Simulation summary

HSE gives ScZrRuPt [I-4m2] a density of states within about 0.4 eV of the Fermi level of 0.514 states/eV per atom.
optB88-vdW gives Ta2Pb [I4/mmm] an elastic constant C13 of 93.23 GPa, an elastic constant C33 of 192.8 GPa, an elastic constant C44 of 78.62 GPa, a Poisson's ratio (Hill average) of 0.289, a longitudinal speed of sound in a polycrystal of 3.849 km/s and a transverse speed of sound in a polycrystal of 2.097 km/s.
r²SCAN predicts that Cr6MnCoSn4 [I4mm] (remark: doubtful: it includes the strain energy of another functional's geometry) has an energy of mixing from Cr3MnSn2 and Cr3CoSn2 in the P4mm structure of -13.37 meV/atom.
DFT-LDA predicts that W2NbVTe8 [Imm2] has a density of states within about 0.4 eV of the Fermi level of 0.447 states/eV per atom, a spin polarisation near the Fermi level of -3.01 % and a largest spin moment on one atom of 1.061 μB.
As measured, Ag3PS4 (Pmn21) has a band gap of 2.43 eV (powder, diffuse reflectance). r²SCAN+SOC gives Ag3PS4 [I-42m] a calculated smallest direct gap of 1.686 eV.
evGW0@r²SCAN gives ZrSn3S6Se2 [R-3m] a calculated band gap of 1.46 eV.
r²SCAN+SOC predicts that Ti2Nb5 [R-3m] has a density of states within about 0.2 eV of the Fermi level of 1.406 states/eV per atom.
WC gives Na2InI3 [Immm] a volume of 35.6 Å³/atom.
GGA-PBEsol gives GaAl2As2P [I-4m2] a bulk modulus of 76 GPa.
r²SCAN gives Al5N2PAs2 [R3m] (at 2 GPa) a volume of 16.6 Å³/atom.
PET-MAD-S 1.6 (machine-learned potential) predicts that Pd4AuIn [C2/m] has a shear modulus (Hill average) of 42.84 GPa, a Young's modulus (Hill average) of 116.9 GPa, a Poisson's ratio (Hill average) of 0.364, a longitudinal speed of sound in a polycrystal of 3.974 km/s, a transverse speed of sound in a polycrystal of 1.838 km/s and an elastic Debye temperature of 244.1 K.
DFT-LDA gives SnTiTe4 [P2/m] a volume of 28.6 Å³/atom.
GGA-PBEsol gives PbGeSi2O8 [Immm] a hole mass (harmonic mean over directions) of 1.409 m_e, a shear modulus (Hill average) of 109.7 GPa, a Young's modulus (Hill average) of 283.1 GPa, a Poisson's ratio (Hill average) of 0.290 and a longitudinal speed of sound in a polycrystal of 7.500 km/s.
GGA-PBEsol predicts that Y4AuZn [P4/mmm] has a lowest optical phonon at the zone centre (negative if imaginary) of 53.56 cm⁻¹.
In experiments on KNbO3 (Amm2), the refractive index is 2.3. HSE06+BSE gives rhombohedral KNbO3 a binding energy of the lowest direct exciton of 0.577 eV, an energy of the lowest bright exciton of 4.055 eV and a refractive index at 589 nm with excitons of 2.339.
PET-OMat-S (machine-learned potential) predicts that YCuAg [Cmcm] (remark: without LO-TO splitting) has a highest zone-center phonon frequency of 166 cm-1.